Simulation summary

LDA gives cesium cadmium fluoride (space group Pm-3m) (lattice fixed to that of CsPbF₃) a theoretical bandgap of 2.7 eV. GW (G0W0 from PBEsol) gives YScNb₂O₈ (space group P1) (-0.5% axial strain in the [010] direction) a theoretical bandgap of 4.3 eV. r2SCAN gives ordered In₀.₅Al₁.₅NP (space group Pm) a theoretical bandgap of 0.3 eV. HSE06@PBE gives ordered AlSb₀.₂₅P₀.₇₅ (space group P-43m) a theoretical bandgap of 1.2 eV. PBE predicts that ordered WSe₁.₇₅S₀.₂₅ (space group Cm) has a theoretical bandgap of 0.8 eV. PBE0@PBE predicts that Ga₂Al₄AsPSb₄ (space group P3m1) has a theoretical bandgap of 1.3 eV. HSE06 gives layered Li₂MnO₃ a theoretical bandgap of 4.2 eV. In the lab, it shows a band gap of 2.17 eV (powder, diffuse reflectance). GW (G0W0 from PBE) predicts that ScInAl2N4 (space group Pm) has a theoretical bandgap of 3.4 eV. HSEsol gives Sc₃InAl₂N₆ (space group Cm) ((001) biaxial strain, ε = -1.5%) a theoretical bandgap of 2.2 eV. GW (G0W0 from PBEsol) predicts that ilmenite-type lithium tantalate (under +5.4% shear between [11-20] and [0001]) has a theoretical bandgap of 6.4 eV. In experiments on unstrained LiTaO3 (R3c), the band gap is 4.7 eV. PBEsol predicts that ScBi₂BO₆ (space group R3) has a theoretical bandgap of 2.9 eV. LAK gives ordered Sc₀.₅Ga₀.₂₅Al₀.₂₅N (space group P3m1) ((0001) biaxial strain, ε = -3%) a theoretical bandgap of 3.4 eV.